GGA-PBEsol predicts that VTa (P4/nmm) (with the lattice vectors of VW) has a phonon-limited basal-plane resistivity at 300 K of 19.83 μΩ-cm, a c-axis resistivity due to electron-phonon scattering at 300 K of 20.23 μΩ-cm, an electron-phonon coupling parameter of 1.087 and an electron MFP at 300 K of 2.405 nm. In experiments on unstrained Ta0.5V0.5 (alloy, Im-3m), the electron–phonon coupling constant is 0.558 (by McMillan's formula, McMillan formula). r²SCAN gives TaMo<sub>2</sub> (P4/mmm) a phonon-limited basal-plane resistivity at 300 K of 4.516 μΩ-cm, a c-axis resistivity due to electron-phonon scattering at 300 K of 5.222 μΩ-cm, an electron-phonon coupling parameter of 0.238 and an electron MFP at 300 K of 19.63 nm. r²SCAN predicts that Zr<sub>2</sub>Al<sub>3</sub> (P4/m) has a phonon-limited basal-plane resistivity at 300 K of 29.46 μΩ-cm, a c-axis resistivity due to electron-phonon scattering at 300 K of 42.85 μΩ-cm, an electron-phonon coupling parameter of 0.336 and an electron MFP at 300 K of 6.019 nm. GGA-PBEsol gives TiTa2AlC2 (P63/mmc) a phonon-limited basal-plane resistivity at 300 K of 14.90 μΩ-cm, a c-axis resistivity due to electron-phonon scattering at 300 K of 48.42 μΩ-cm, an electron-phonon coupling parameter of 0.247 and an electron MFP at 300 K of 10.58 nm. GGA-PBEsol gives ZrNi<sub>2</sub>Si<sub>2</sub> (I4/mmm) (under uniaxial strain of +1.5% in the [001] direction, other dimensions fixed) a phonon-limited basal-plane resistivity at 300 K of 16.20 μΩ-cm, a c-axis resistivity due to electron-phonon scattering at 300 K of 8.982 μΩ-cm, an electron-phonon coupling parameter of 0.279 and an electron MFP at 300 K of 8.410 nm. GGA-PBEsol gives MgYAlGe<sub>2</sub> (P3m1) a phonon-limited basal-plane resistivity at 300 K of 30.55 μΩ-cm, a c-axis resistivity due to electron-phonon scattering at 300 K of 61.09 μΩ-cm, an electron-phonon coupling parameter of 0.204 and an electron MFP at 300 K of 13.30 nm. r²SCAN predicts that MgPdInSn (P3m1) has a phonon-limited basal-plane resistivity at 300 K of 12.61 μΩ-cm, a c-axis resistivity due to electron-phonon scattering at 300 K of 18.64 μΩ-cm, an electron-phonon coupling parameter of 0.411 and an electron MFP at 300 K of 10.83 nm. r²SCAN gives Pt<sub>3</sub>Au<sub>5</sub> (R-3m) a phonon-limited basal-plane resistivity at 300 K of 5.410 μΩ-cm, a c-axis resistivity due to electron-phonon scattering at 300 K of 3.811 μΩ-cm, an electron-phonon coupling parameter of 0.169 and an electron MFP at 300 K of 23.29 nm. GGA-PBEsol predicts that Ti<sub>4</sub>Si<sub>3</sub>Pt (Cmmm) (remark: doubtful: it relaxed to a cell whose proportions differ from the given one's by over 8%) has a phonon-limited basal-plane resistivity at 300 K of 31.45 μΩ-cm, a c-axis resistivity due to electron-phonon scattering at 300 K of 35.65 μΩ-cm, an electron-phonon coupling parameter of 0.458 and an electron MFP at 300 K of 3.970 nm. r²SCAN gives YCuIn<sub>3</sub> (I4mm) a phonon-limited basal-plane resistivity at 300 K of 14.63 μΩ-cm, a c-axis resistivity due to electron-phonon scattering at 300 K of 43.82 μΩ-cm, an electron-phonon coupling parameter of 0.241 and an electron MFP at 300 K of 15.44 nm. r²SCAN predicts that Mg3AuAl3Si2 (P-62m) has a phonon-limited basal-plane resistivity at 300 K of 24.05 μΩ-cm, a c-axis resistivity due to electron-phonon scattering at 300 K of 19.34 μΩ-cm, an electron-phonon coupling parameter of 0.273 and an electron MFP at 300 K of 12.59 nm. GGA-PBEsol gives NbPdGe (P-6m2) a phonon-limited basal-plane resistivity at 300 K of 39.82 μΩ-cm, a c-axis resistivity due to electron-phonon scattering at 300 K of 36.14 μΩ-cm, an electron-phonon coupling parameter of 0.623 and an electron MFP at 300 K of 3.440 nm. GGA-PBEsol predicts that MgSi<sub>2</sub> (R-3m) (with the lattice vectors of MgGe<sub>2</sub>) has a phonon-limited basal-plane resistivity at 300 K of 40.63 μΩ-cm, a c-axis resistivity due to electron-phonon scattering at 300 K of 20.13 μΩ-cm, an electron-phonon coupling parameter of 0.597 and an electron MFP at 300 K of 6.168 nm. GGA-PBEsol gives HfV<sub>2</sub> (I4/mmm) a phonon-limited basal-plane resistivity at 300 K of 38.21 μΩ-cm, a c-axis resistivity due to electron-phonon scattering at 300 K of 56.92 μΩ-cm, an electron-phonon coupling parameter of 0.895 and an electron MFP at 300 K of 2.151 nm. Experiment gives HfV2 (Fd-3m) a resistivity of 70 μΩ cm (polycrystal, 293 K, four-probe). Experiment gives HfV2 (Laves phase, Fd-3m) an electron–phonon coupling constant of 1. r²SCAN gives RuNi<sub>2</sub>AgAl<sub>4</sub> (P4/mmm) a phonon-limited basal-plane resistivity at 300 K of 14.79 μΩ-cm, a c-axis resistivity due to electron-phonon scattering at 300 K of 17.19 μΩ-cm, an electron-phonon coupling parameter of 0.401 and an electron MFP at 300 K of 9.777 nm. GGA-PBEsol gives Mo<sub>4</sub>AuC<sub>2</sub>As (P-6m2) (with the lattice vectors of Ta<sub>4</sub>AuC<sub>2</sub>As) (remark: doubtful) a phonon-limited basal-plane resistivity at 300 K of 90.11 μΩ-cm, a c-axis resistivity due to electron-phonon scattering at 300 K of 156.5 μΩ-cm, an electron-phonon coupling parameter of 1.317 and an electron MFP at 300 K of 1.312 nm. GGA-PBEsol predicts that BaMgIn3 (I-4m2) has a phonon-limited basal-plane resistivity at 300 K of 26.24 μΩ-cm, a c-axis resistivity due to electron-phonon scattering at 300 K of 52.44 μΩ-cm, an electron-phonon coupling parameter of 0.437 and an electron MFP at 300 K of 8.611 nm. GGA-PBEsol gives TiMo5Sb2 (P-4m2) (on the lattice of TiV5Sb2) a phonon-limited basal-plane resistivity at 300 K of 13.14 μΩ-cm, a c-axis resistivity due to electron-phonon scattering at 300 K of 16.58 μΩ-cm, an electron-phonon coupling parameter of 0.387 and an electron MFP at 300 K of 7.453 nm. GGA-PBEsol predicts that TaRhRu<sub>2</sub> (I-4m2) (with the lattice vectors of TaRhCu<sub>2</sub>) has a phonon-limited basal-plane resistivity at 300 K of 12.82 μΩ-cm, a c-axis resistivity due to electron-phonon scattering at 300 K of 12.01 μΩ-cm and an electron MFP at 300 K of 6.047 nm. r²SCAN predicts that Ti<sub>3</sub>Pt<sub>2</sub>Ga (P4/mmm) has a phonon-limited basal-plane resistivity at 300 K of 33.42 μΩ-cm, a c-axis resistivity due to electron-phonon scattering at 300 K of 28.01 μΩ-cm, an electron-phonon coupling parameter of 0.538 and an electron MFP at 300 K of 3.197 nm. r²SCAN predicts that LaAgIn3 (I4mm) has a phonon-limited basal-plane resistivity at 300 K of 19.82 μΩ-cm, a c-axis resistivity due to electron-phonon scattering at 300 K of 78.43 μΩ-cm, an electron-phonon coupling parameter of 0.319 and an electron MFP at 300 K of 12.84 nm. r²SCAN gives ordered TaIn<sub>0.5</sub>Al<sub>0.5</sub> (I-4m2) a phonon-limited basal-plane resistivity at 300 K of 45.73 μΩ-cm, a c-axis resistivity due to electron-phonon scattering at 300 K of 19.04 μΩ-cm, an electron-phonon coupling parameter of 0.529 and an electron MFP at 300 K of 4.675 nm. r²SCAN predicts that Ti<sub>3</sub>IrGa<sub>5</sub> (P-62m) has a phonon-limited basal-plane resistivity at 300 K of 142.7 μΩ-cm, a c-axis resistivity due to electron-phonon scattering at 300 K of 109.6 μΩ-cm, an electron-phonon coupling parameter of 0.819 and an electron MFP at 300 K of 2.097 nm. r²SCAN gives MgPtNiZn (I-4m2) a phonon-limited basal-plane resistivity at 300 K of 6.484 μΩ-cm, a c-axis resistivity due to electron-phonon scattering at 300 K of 3.291 μΩ-cm, an electron-phonon coupling parameter of 0.168 and an electron MFP at 300 K of 24.62 nm. r²SCAN predicts that LaCu<sub>2</sub>Ga<sub>3</sub> (P6/mmm) has a phonon-limited basal-plane resistivity at 300 K of 16.44 μΩ-cm, a c-axis resistivity due to electron-phonon scattering at 300 K of 15.17 μΩ-cm, an electron-phonon coupling parameter of 0.360 and an electron MFP at 300 K of 9.858 nm. r²SCAN predicts that LaScNi<sub>2</sub>Ga<sub>2</sub> (P-3m1) has a phonon-limited basal-plane resistivity at 300 K of 67.26 μΩ-cm, a c-axis resistivity due to electron-phonon scattering at 300 K of 106.5 μΩ-cm, an electron-phonon coupling parameter of 0.860 and an electron MFP at 300 K of 2.381 nm. GGA-PBEsol gives VMo (P4/nmm) (SL with (m, n) = (4, 4)) a phonon-limited basal-plane resistivity at 300 K of 10.11 μΩ-cm, a c-axis resistivity due to electron-phonon scattering at 300 K of 14.13 μΩ-cm, an electron-phonon coupling parameter of 0.537 and an electron MFP at 300 K of 7.088 nm. r²SCAN gives Ca<sub>2</sub>Sb (P4/nmm) (with the lattice vectors of Y<sub>2</sub>Sb) (remark: doubtful) a phonon-limited basal-plane resistivity at 300 K of 143.3 μΩ-cm, a c-axis resistivity due to electron-phonon scattering at 300 K of 365.4 μΩ-cm, an electron-phonon coupling parameter of 0.617 and an electron MFP at 300 K of 1.890 nm. r²SCAN predicts that CaAl<sub>3</sub>Zn (I4mm) has a phonon-limited basal-plane resistivity at 300 K of 7.794 μΩ-cm, a c-axis resistivity due to electron-phonon scattering at 300 K of 38.43 μΩ-cm, an electron-phonon coupling parameter of 0.238 and an electron MFP at 300 K of 21.31 nm. r²SCAN predicts that Pt<sub>5</sub>InSi (P4/mmm) has a phonon-limited basal-plane resistivity at 300 K of 14.55 μΩ-cm, a c-axis resistivity due to electron-phonon scattering at 300 K of 18.60 μΩ-cm, an electron-phonon coupling parameter of 0.302 and an electron MFP at 300 K of 10.78 nm. r²SCAN gives Zr<sub>2</sub>Sn (I4/mcm) a phonon-limited basal-plane resistivity at 300 K of 41.27 μΩ-cm, a c-axis resistivity due to electron-phonon scattering at 300 K of 18.64 μΩ-cm, an electron-phonon coupling parameter of 0.260 and an electron MFP at 300 K of 8.379 nm. GGA-PBEsol predicts that Y3GeS2 (P-3m1) has a phonon-limited basal-plane resistivity at 300 K of 39.27 μΩ-cm, a c-axis resistivity due to electron-phonon scattering at 300 K of 37.24 μΩ-cm, an electron-phonon coupling parameter of 0.416 and an electron MFP at 300 K of 5.612 nm.